DFT results

[r2SCAN] Sn₂Cd₂S₃Se (space group Cm): VRH shear modulus G = 24.34 GPa, Young's modulus E in the Hill approximation = 63.03 GPa, Hill-averaged Poisson ratio = 0.295, longitudinal acoustic velocity (polycrystalline average) = 3.829 km s⁻¹, transverse sound velocity vt of the polycrystalline aggregate = 2.066 km s⁻¹, Debye temperature derived from elastic moduli = 240.7 K
[PET-OMat-S (machine-learned potential)] AuAgBa₂AsP (space group Cm): formation energy per atom = -0.8 eV/atom
[SevenNet-l3i5 (machine-learned potential)] NaRbI₂O₆ (space group Pm): formation energy per atom = -0.9 eV/atom
[PBEsol] MnSrCs₂I₂Br₄ (space group I4/mmm) (remark: without LO-TO splitting): maximum zone-center phonon frequency (no LO-TO splitting) = 166 cm⁻¹
[LDA] CdPtSn (space group F-43m) (remark: without LO-TO splitting): maximum zone-center phonon frequency (no LO-TO splitting) = 149 cm⁻¹
[PBEsol] sodium calcium tin chloride (Na₂CaSnCl₆) (space group R3): volume per atom = 27 Å³/atom
[r2SCAN] CeOsSi3 (space group I4mm) (remark: without LO-TO splitting): maximum zone-center phonon frequency (no LO-TO splitting) = 417 cm⁻¹
[DD-RSH-CAM] monoclinic HfO2 (space group P21/c), at 2 GPa: calculated direct band gap = 6.783 eV; vs measured: HfO2 (monoclinic, P21/c) at ambient pressure: smallest direct gap = 5.61 eV (powder, 300 K, diffuse reflectance)
[SG4] scandium indium sulfide (ScIn₂S₄) (space group Imma): formation energy per atom = -0.9 eV/atom
[optB88-vdW] HfSn₂S₂Se₄ (space group P3m1): mh* (harmonic average over directions) = 0.603 m_0
[SevenNet-l3i5 (machine-learned potential)] chromium tantalum carbide (Cr₂Ta₂C₃) (space group C2/m): volume per atom = 11 Å³/atom
[HSE06] titanium nickel silicide (TiNiSi) (space group P4/nmm): calculated Eg = 0.0 eV
[PBEsol] BaGa2H2 (space group P-3m1): lattice parameter along the a axis = 4.483 angstrom, unit-cell parameter c = 4.779 angstrom, theoretical density = 5.566 g cm⁻³; vs measured: a = 4.529, c = 4.899 Å (diffraction)
[PBEsol] CaTi₂Pt₃ intermetallic (space group P4/mmm): volume per atom = 17 Å³/atom
[HSE06] BaMn2NAs (space group I4mm) (remark: doubtful: it relaxed to a cell whose proportions differ from the given one's by over 8%): formation energy per atom = -0.5 eV/atom
[PBEsol] Na2HgBr2Cl2 (space group Cmmm) (remark: doubtful): mh* (harmonic average over directions) = 1.044 m_0
[r2SCAN] InPbI2Br (space group Cm): nearest-neighbor distance averaged over Pb atoms = 2.979 angstrom
[PBEsol] MgRb₂C₂O₆ (space group R3̄m): Debye temperature derived from elastic moduli = 370.2 K
[LDA (VWN)] MoCo intermetallic (space group P4/mmm), in the MoIr lattice: DOS within ~0.2 eV of EF = 0.872 states/eV per atom, ⟨vF⟩ = 4.184 10⁵ m/s, maximum local spin moment = 0.000 μ_B
[HSE06] barium lutetium palladium phosphide (BaLuPd₂P₂) (space group C2/m): DOS within ~0.4 eV of EF = 0.211 states/eV per atom
[SevenNet-0+D3(BJ) (machine-learned potential)] GeO₂ (space group I4/m): formation energy per atom = -1.7 eV/atom; vs measured: GeO2 (phase not stated): formation enthalpy = -128.6 kcal/mol (298 K)
[PBEsol] Sn₃Au₄GeAs₄ (space group P1): formation energy per atom = -0.1 eV/atom
[HSE06] HfPbSi2CGe3 (space group Cm): volume per atom = 21 Å³/atom
[TASK] Zn₂Mg₂STe₂Se (space group Pm): mh* (harmonic average over directions) = 0.530 m_0